First-principles data

[r²SCAN+rVV10] orthorhombic CdZnSe2 (Pna21): V/N = 25 Å³/atom
[r2SCAN] hexagonal NbCr2 (P63/mmc): V/N = 14 Å³/atom [expt.: NbCr2 (Fd-3m): volume 14.13 Å³/atom (diffraction)]